We ran r2SCAN on CuPt-type In$_{0.5}$Ga$_{0.5}$P and found that its calculated bandgap is 1.1 eV. Experimentally, it has a band gap of 1.8 eV (CuPt-ordered, 298 K, spontaneously ordered sample, approximate value).
We ran vdW-DF-C09 on trigonal ordered MoSe$_{1.5}$Te$_{0.5}$ in No. 156 and found that its hole effective mass (harmonic mean over directions) is 1.118 m0.
We ran PBEsol on BaSrTi2O6 in Cm (+0.8% biaxial strain in the (010) plane) and found that its CBM effective mass is 0.86 m0.
When PbCaTi2O6 in P4/mmm (at 3 GPa) is calculated with r²SCAN+rVV10, the atomic volume is 12 Å³ per atom.
We ran GLLB-SC on rhombohedral YTlS$_{2}$ in No. 166 (cell parameters taken from TlBiS$_{2}$) and found that its CBM effective mass is 1.01 m0.
We ran PBEsol on orthorhombic ZrAlScO$_{5}$ in No. 38 (at 6 GPa) and found that its atomic volume is 12 Å³ per atom.
We ran LAK on tetragonal AlFeLa$_{2}$O$_{6}$ in No. 123 and found that its magnetic moment is 0.5 μ_B/atom.
We ran rev-vdW-DF2 on hexagonal CrPI in No. 187 and found that its magnetic moment is 0.8 μ_B/atom.
When willemite-II Si3N4 in I-43d is calculated with GLLB-SC (remark: doubtful: the k-points may have missed a band edge, or a crossing of bands), the calculated minimum direct band gap is 7.089 eV. Experimentally, Si3N4 (cubic spinel, Fd-3m) has a band gap of 4.8 eV (powder, soft X-ray absorption and emission spectroscopy).
When cubic MoK$_{3}$I$_{6}$ in No. 225 (cell parameters taken from K$_{3}$MoBr$_{6}$) is calculated with HSE06@PBE, the magnetic moment is 0.3 μ_B/atom.
We ran HSE06@PBE on rhombohedral MoSeTe in No. 160 (under biaxial strain of +2.4% in the (0001) plane, other dimensions fixed) and found that its calculated minimum direct band gap is 1.708 eV.
We ran PBE on hexagonal NbP in No. 186 (remark: doubtful) and found that its density of states within about 0.2 eV of the Fermi energy is 0.421 states/eV per atom.
When tetragonal MnMg$_{6}$LiO$_{8}$ in No. 123 is calculated with PBEsol, the density of states within about 0.4 eV of the Fermi energy is 0.046 states/eV per atom and the largest local spin magnetic moment μ$_{spin}$ is 3.165 μB.
We ran PBEsol on orthorhombic Ni$_{9}$CoFe$_{2}$ in No. 65 and found that its magnetic moment is 1.1 μ_B/atom.
When ScIrSi3 in I4mm (+3% uniaxial strain along [110]) is calculated with PBEsol, the average strain perpendicular to the loading direction is -1.011 %.
When a nanosheet of WS$_{2}$ (+0.8% in-plane uniaxial strain perpendicular to the shortest lattice vector) is calculated with Stillinger-Weber (force field) (remark: without LO-TO splitting), the top zone-centre optical mode is 486 1/cm.